DFT results

Within HSE06, Sr2CaMoO6 (P21/c) is found to have a calculated least direct gap of 3.84 eV. In experiments on Sr2CaMoO6 (P21/c), the optical gap is 2.7 eV (at room temperature, from the onset of optical absorption).
Within HSE06+D3, As1 In4 P3 (P-43m) is found to have a calculated least direct gap of 1.32 eV, a calculated band gap with spin-orbit coupling of 1.26 eV, a density of 5.13 g/cm³ and an energy above competing phases of 5 meV/atom.
calcite-type AlBO3 (R-3c) was studied in HSE06, where its calculated least direct gap equals 8.08 eV.
Ba3 K1 S3 Si1 (Pban) was studied in HSE06, where its calculated least direct gap equals 1.67 eV.
Within r2SCAN+U+rVV10, Mn2 O5 Pb1 (P-1) is found to have a calculated least direct gap of 1.84 eV.
As4 Ga2 Si1 Zn1 (I-42m) was studied in HSE06, where its calculated least direct gap equals 1.62 eV, its calculated band gap with spin-orbit coupling equals 1.53 eV, its density equals 4.96 g/cm³ and its energy above competing phases equals 1 meV/atom.
Na1 O4 Pb1 Rb1 Ti1 (R3) was studied in r2SCAN, where its calculated least direct gap equals 4.55 eV.
Be1 O14 Pb4 Si4 Zn1 (P-4) was studied in HSE06, where its calculated least direct gap equals 4.35 eV.